Calculated properties

- Ca2SCl2 (P-3m1): r2SCAN+rVV10 mean atomic volume 25.4 Å³/atom
- ordered Cd0.75Hg0.25Se (Cm): DFT-r2SCAN mean atomic volume 29.0 Å³/atom
- Ga3TeSe2 (Cm): r2SCAN+D3(BJ) mean atomic volume 26.6 Å³/atom
- α-quartz silica (P3221), at 4 GPa: PET-OMat-S (machine-learned potential) mean atomic volume 12.2 Å³/atom; vs experimental value: SiO2 (P3221) at ambient pressure: volume = 12.54 Å³/atom (diffraction)